Simulation summary

compound; symmetry; system; method; result; measured
ferberite (FeWO4); P2/c; +2.25% biaxial strain in the (001) plane; r2SCAN meta-GGA; "cell length a 4.783 angstrom; unit-cell parameter b 5.814 angstrom; unit-cell edge length c 4.877 angstrom; crystallographic density D_x 7.436 g/cm³; mean nearest-neighbour (NN) spacing 1.898 angstrom; distance from oxygen to the closest atom in its first coordination shell 1.818 angstrom"; "FeWO4 (P2/c): a = 4.742, b = 5.722, c = 4.971 Å (synchrotron powder XRD, on the paper's own axes); unstrained FeWO4 (ferberite, P2/c): density 7.45 g/cm³"
chalcopyrite cadmium silicon arsenide; -; under 1 GPa pressure; HSE06 hybrid DFT; "cell length a 5.889 angstrom; unit-cell edge length c 10.89 angstrom; crystallographic density D_x 5.108 g/cm³; mean nearest-neighbour (NN) spacing 2.424 angstrom; distance from arsenic to the closest atom in its first coordination shell 2.352 angstrom; largest As–ligand distance in the first coordination shell 2.638 angstrom"; CdSiAs2 (chalcopyrite, I-42d) at ambient pressure: a = 5.884, c = 10.882 Å (298 K), density 5.117 g/cm³ (X-ray)
Hg7STe6; I-4m2; -; r2SCAN meta-GGA; "cell length a 4.604 angstrom; unit-cell edge length c 45.06 angstrom; crystallographic density D_x 7.654 g/cm³; mean nearest-neighbour (NN) spacing 2.797 angstrom"; -
TaNb3Co4P4; Pm; at 3 GPa; r2SCAN meta-GGA; "cell length a 6.077 angstrom; unit-cell parameter b 3.561 angstrom; unit-cell edge length c 6.882 angstrom; crystallographic density D_x 9.136 g/cm³; mean nearest-neighbour (NN) spacing 2.329 angstrom; distance from tantalum to the closest atom in its first coordination shell 2.544 angstrom"; -
CuNbO3; P21/c; -2% biaxial strain in the (001) plane; r2SCAN meta-GGA; "cell length a 5.529 angstrom; unit-cell parameter b 5.023 angstrom; unit-cell edge length c 7.893 angstrom; crystallographic density D_x 6.220 g/cm³; mean nearest-neighbour (NN) spacing 1.909 angstrom; distance from oxygen to the closest atom in its first coordination shell 1.862 angstrom"; -
calcium scandate (CaSc2O4); Pnma; under 10 GPa pressure; r2SCAN meta-GGA; "cell length a 9.215 angstrom; unit-cell parameter b 3.103 angstrom; unit-cell edge length c 10.94 angstrom; crystallographic density D_x 4.119 g/cm³; mean nearest-neighbour (NN) spacing 2.111 angstrom; distance from oxygen to the closest atom in its first coordination shell 2.033 angstrom"; "CaSc2O4 (Pnma): a = 9.65, b = 3.16, c = 11.2 Å (diffraction, on the paper's own axes); CaSc2O4 (Pnma) at ambient pressure: density 3.89 g/cm³"
C3ClN; P2_1/m; -; HSE06+D3; "cell length a 5.031 angstrom; unit-cell parameter b 6.277 angstrom; unit-cell edge length c 6.072 angstrom; crystallographic density D_x 1.487 g/cm³; mean nearest-neighbour (NN) spacing 1.266 angstrom; β (conventional cell) 95.42 deg"; -
C6H6N2O2Te; P-1; under 0.5 GPa pressure; r2SCAN+D3(BJ); "cell length a 4.844 angstrom; unit-cell parameter b 6.020 angstrom; unit-cell edge length c 12.97 angstrom; crystallographic density D_x 2.369 g/cm³; mean nearest-neighbour (NN) spacing 1.184 angstrom; distance from carbon to the closest atom in its first coordination shell 1.080 angstrom"; -
Ca2Ta2O7; C2/m; -; HSE06 hybrid DFT; "cell length a 6.684 angstrom; unit-cell parameter b 9.772 angstrom; unit-cell edge length c 5.544 angstrom; crystallographic density D_x 5.172 g/cm³; mean nearest-neighbour (NN) spacing 1.942 angstrom; β (conventional cell) 100.7 deg"; -
Ti2SiGe; C2/m; -; r2SCAN meta-GGA; "cell length a 8.431 angstrom; unit-cell parameter b 3.649 angstrom; unit-cell edge length c 8.921 angstrom; crystallographic density D_x 5.338 g/cm³; mean nearest-neighbour (NN) spacing 2.617 angstrom; β (conventional cell) 117.0 deg"; -
In7P2As4Sb; R3m; under 2 GPa pressure; r2SCAN meta-GGA; "cell length a 4.275 angstrom; unit-cell edge length c 73.50 angstrom; crystallographic density D_x 5.511 g/cm³; mean nearest-neighbour (NN) spacing 2.596 angstrom; distance from antimony to the closest atom in its first coordination shell 2.720 angstrom; largest Sb–ligand distance in the first coordination shell 2.796 angstrom"; -
CuZnGaSe3; Cm; -; r2SCAN meta-GGA; "cell length a 6.893 angstrom; unit-cell parameter b 11.96 angstrom; unit-cell edge length c 6.875 angstrom; crystallographic density D_x 5.414 g/cm³; mean nearest-neighbour (NN) spacing 2.390 angstrom; β (conventional cell) 109.4 deg"; -
La2NiCu; Amm2; -; r2SCAN meta-GGA; "cell length a 4.482 angstrom; unit-cell parameter b 3.860 angstrom; unit-cell edge length c 11.13 angstrom; crystallographic density D_x 6.901 g/cm³; mean nearest-neighbour (NN) spacing 2.795 angstrom; distance from nickel to the closest atom in its first coordination shell 2.660 angstrom"; -
tetragonal strontium stannate; -; +3% equibiaxial strain in (001); HSE06 hybrid DFT; "cell length a 5.846 angstrom; unit-cell edge length c 8.066 angstrom; crystallographic density D_x 6.128 g/cm³; mean nearest-neighbour (NN) spacing 2.174 angstrom; distance from oxygen to the closest atom in its first coordination shell 2.017 angstrom; largest O–ligand distance in the first coordination shell 2.099 angstrom"; unstrained SrSnO3 (perovskite, Pnma): density 6.434 g/cm³ (from unit-cell volume)
C6H7FO3; P1; under 4 GPa pressure; HSE06+D3; "cell length a 4.876 angstrom; unit-cell parameter b 4.941 angstrom; unit-cell edge length c 5.801 angstrom; crystallographic density D_x 2.014 g/cm³; mean nearest-neighbour (NN) spacing 1.161 angstrom; distance from carbon to the closest atom in its first coordination shell 1.081 angstrom"; C6H7FO3 (P1): a = 5.172, b = 5.281, c = 6.082 Å (150 K, X-ray diffraction, on the paper's own axes)
CsTaCl3; P63/mmc; -; r2SCAN meta-GGA; "cell length a 7.785 angstrom; unit-cell edge length c 5.275 angstrom; crystallographic density D_x 5.040 g/cm³; mean nearest-neighbour (NN) spacing 2.762 angstrom"; -